DFT results

rev-vdW-DF2 run on Mo1 Nb1 Se6 W1 (P3m1, no. 156) finished: volume per atom = 21 Å³/atom
GGA-PBEsol run on F3 Tl1 Yb1 (Pm3̄m, no. 221) (remark: doubtful: two programs disagree under PBEsol) finished: heat of formation = -3.3 eV/atom
HSE06+D3 run on CO2 (P42/mnm), at 4 GPa finished: volume per atom = 12 Å³/atom [expt.: CO2 (Pa-3) at ambient pressure: volume = 14.82 Å³/atom (150 K, diffraction)]
MACE-MPA-0 (machine-learned potential) run on Ba5YN6 (C2/m) finished: Voigt–Reuss–Hill shear modulus = 23.18 GPa, Young's modulus (Voigt–Reuss–Hill average) = 60.48 GPa, Poisson's ratio (Voigt–Reuss–Hill average) = 0.304, longitudinal sound velocity v_l (polycrystalline) = 3.879 km s⁻¹, polycrystalline shear wave velocity = 2.057 km s⁻¹, elastic-constant Debye temperature T_D = 245.3 K
SG4 run on Ba1 Cu1 Zn3 (Pm3̄m, no. 221) finished: Poisson's ratio (Voigt–Reuss–Hill average) = 0.272, longitudinal sound velocity v_l (polycrystalline) = 3.841 km s⁻¹, polycrystalline shear wave velocity = 2.149 km s⁻¹, elastic-constant Debye temperature T_D = 257.0 K
HSE06+D3 run on Ga2 In1 Se2 Te1 (P3m1, no. 156), (0001) plane strained biaxially by -1% finished: theoretical lowest direct band-gap energy E_dir = 1.189 eV, strain energy = 1.872 meV per atom, average in-plane stress (tensile positive) = -1.000 GPa
GGA-PBEsol run on Co3 Ni2 Pt1 (I4₁/amd, no. 141), ε_biax = +2.4% in the (001) plane, all other strains zero finished: average nearest-neighbor distance = 2.502 angstrom, minimum first-shell distance around Pt = 2.569 angstrom, longest center-to-vertex distance in the Pt coordination polyhedron = 2.596 angstrom
r²SCAN run on C2 Mg1 (P4₂/mnm, no. 136), (100) plane strained biaxially by +3% (remark: doubtful) finished: directionally averaged hole effective mass (harmonic mean) = 1.442 m_0